DFT results

Compound & Space group & Case & Functional & Bulk modulus [GPa] & experiment \\
\hline
ordered Ba0.5Sr0.5NbO3 & P4/mmm & - & SevenNet-l3i5 (machine-learned potential) & 169 & - \\
Ta2SiC & P4/mmm & - & DFT (PBE) & 212 & - \\
PtCoNi2B2 & Fmm2 & - & MACE-MPA-0 (machine-learned potential) & 259 & - \\
monoclinic InSe & - & - & DFT-LDA & 34 & bulk modulus 44 GPa (equation-of-state fit) \\
CuAu-type In0.5Ga0.5P & - & - & r2SCAN meta-GGA & 77 & - \\
HfTiN2 & P4/mmm & on the lattice of HfZrN2 & DFT-LDA & 191 & - \\
CrCoNi2B4 & Pm & - & SevenNet-l3i5 (machine-learned potential) & 261 & - \\
InAl2 & P-3m1 & - & DFT (PBE) & 52 & - \\